DFT results

| Crystal | Space group | System | Theory | ΔHf [eV/atom] | measured |
|---|---|---|---|---|---|
| La4Pb3 | I-43d | - | r²SCAN+rVV10 | -0.84 | formation enthalpy = -489.1 kJ/mol (300 K, direct isoperibol calorimetry) |
| TmPt4Tl | F-43m | - | r²SCAN | -0.77 | - |
| O4N3H9S2 | P1 | no spin | r²SCAN+D4 | -0.64 | - |
| Be4SiN4 | Pm | - | GGA-PBE | -1.07 | - |